| compound | symmetry | system | expt. | method | remark | volume [Å³ per atom] |
|---|---|---|---|---|---|---|
| In2CuAsSe2 | I-4m2 | - | - | WC | - | 26.1 |
| AlCuNi | Cmcm | (010) biaxial strain, ε = -2.4% | - | PET-OMat-S (machine-learned potential) | - | 11.7 |
| InAu2Mg3 | P4/mmm | - | - | r²SCAN | - | 19.1 |
| Ge2SiC | P-4m2 | +1.5% uniaxial strain parallel to [110] | - | PBEsol | - | 16.4 |
| Mg4CsSb3 | P4/mmm | at 2 GPa | - | PBEsol | - | 29.1 |
| Zr2HfC3 | P3m1 | - | - | PBEsol | - | 15.9 |
| Pb3ZnS4 | P4/mmm | - | - | PET-OMat-S (machine-learned potential) | - | 25.2 |
| PtPdF6 | R-3 | +0.5% uniaxial strain parallel to [0001] | unstrained PtPdF6 (R-3): volume 13.11 Å³/atom (diffraction) | HSE06 | doubtful: it relaxed to a cell whose proportions differ from the given one's by over 8% | 14.6 |
| Ga6N2P3As | P3m1 | (0001) biaxial strain, ε = +3% | - | HISS | - | 18.1 |
| ordered Cu2HgSi0.5Ge0.5S4 | Pm | - | - | r²SCAN | - | 19.6 |
| AlVO4 | Cmcm | - | - | PBEsol | - | 10.8 |
| ordered GeS1.5Se0.5 | P1 | - | - | HSE06+D3(BJ) | - | 25.4 |